Simulation summary

Q: What does HSE06 hybrid DFT give for C4H4O4Br2 (space group C2/c)?
A: The calculated band gap is 5.08 eV.

Q: What does HSE06 hybrid DFT give for EuAl3CmO7 (space group Cmm2)?
A: The calculated band gap is 1.70 eV.

Task: estimate the HSE06 hybrid DFT result for NbS2 (space group R3m).
Answer: calculated band gap 0.00 eV
In the lab, NbS2 (2H, P63/mmc) shows a band gap of 0 eV (a metal, no gap).

Task: estimate the HSE06 hybrid DFT result for CsF6V (space group R-3m).
Answer: calculated band gap 5.09 eV

Task: estimate the HSE06 hybrid DFT result for C8H11N3O4 (space group P21).
Answer: calculated band gap 3.93 eV

Task: estimate the HSE06 hybrid DFT result for F6Fr2GaLi (space group P-3m1).
Answer: calculated band gap 8.21 eV

Task: estimate the r2SCAN meta-GGA result for Pd3Pt4Ta (space group I4/mmm).
Answer: calculated band gap 0.00 eV

Task: estimate the HSE06 hybrid DFT result for HfMoO4 (space group C2/m).
Answer: calculated band gap 1.76 eV

Q: What does r²SCAN+rVV10 give for alpha-MnTe (space group P6_3/mmc)?
A: The calculated band gap is 0.74 eV.
Measurements on it find a band gap of 1.3 eV (roughly, an indirect gap, at liquid-helium temperature, on a bulk sample).

Task: estimate the GW (G₀W₀@r²SCAN) result for anduoite (As2Ru).
Answer: calculated band gap 0.85 eV
Experiment gives As2Ru (Pnnm) a band gap of 0.69 eV (powder, temperature-dependent resistivity).

Task: estimate the r²SCAN+U+rVV10 result for MnV5Cl12 (space group C2/m).
Answer: calculated band gap 3.08 eV

Q: What does HSE06 hybrid DFT give for AgIrLi4Sn2 (space group P-4m2)?
A: The calculated band gap is 0.00 eV.

Task: estimate the r2SCAN meta-GGA result for Sc2ZnAl3 (space group Fmmm).
Answer: calculated band gap 0.00 eV

Q: What does r2SCAN meta-GGA give for Co4ZnGe2 (space group R-3m)?
A: The calculated band gap is 0.00 eV.

Task: estimate the HSE06 hybrid DFT result for Ag3CsSe2 (space group C2/m).
Answer: calculated band gap 0.97 eV

Q: What does HSE06 hybrid DFT give for ordered Rb0.5Na0.5TlCl4 (space group I-4)?
A: The calculated band gap is 3.51 eV.